Computed values

Formula & Space group & System & observed & Method & Remark & Result \\
\hline
MnIrCu2 & I4/mmm & - & - & HSE06 & - & average volume per atom 13.4 Å³ per atom \\
Au-Al compound AuAl & Pnma, #62 & - & - & PET-OMat-S (machine-learned potential) & - & lowest zone-centre optic mode frequency (negative when imaginary) 49.20 1/cm \\
tellurium & P3121, #152 & applied [0001]–[1-100] shear of +4.5% & unstrained Te (P3121): highest zone-centre phonon 141.2 cm⁻¹ (powder, Raman) & PBEsol & doubtful: it relaxed to a cell whose proportions differ from the given one's by over 8%; without LO-TO splitting & top zone-centre optical mode 131 1/cm \\
Co-Mn compound CoMn & Pm-3m, #221 & - & - & HSE12 & - & density of electronic states g(E) within roughly 0.2 eV on either side of the Fermi level 0.616 states/eV per atom; DOS spin polarization near EF -57.78 %; maximum local spin moment 4.108 Bohr magnetons \\
In3SSeTe & P3m1, #156 & - & - & SevenNet-l3i5 (machine-learned potential) & doubtful: it relaxed to a cell whose proportions differ from the given one's by over 8% & B0 30 GPa \\
yttrium hafnium gold germanide (YHfAu2Ge2) & P-3m1, #164 & - & - & MACE-MPA-0 (machine-learned potential) & - & average volume per atom 20.1 Å³ per atom \\
Ca2In2O5 & I-42m & - & - & DSH & - & computed electronic band gap 3.91 eV \\
lutetium oxide (LuO2) & C2/m, #12 & - & - & r2SCAN & without LO-TO splitting & top zone-centre optical mode 914 1/cm \\
Pd4AgAl5 & P4/mmm & - & - & r2SCAN & - & formation enthalpy -0.73 eV per atom \\
Cu3LiSSe & P3m1, #156 & - & - & r2SCAN & - & formation enthalpy -0.38 eV per atom \\
cesium hexafluorohafnate & P-3m1, #164 & same cell size and shape as Fr2HfF6 & - & PBEsol & - & computed electronic band gap 7.18 eV \\
lithium ruthenium boride (LiRu2B2) & P4/mbm, #127 & - & - & HSE06 & - & density of electronic states g(E) within roughly 0.2 eV on either side of the Fermi level 0.266 states/eV per atom \\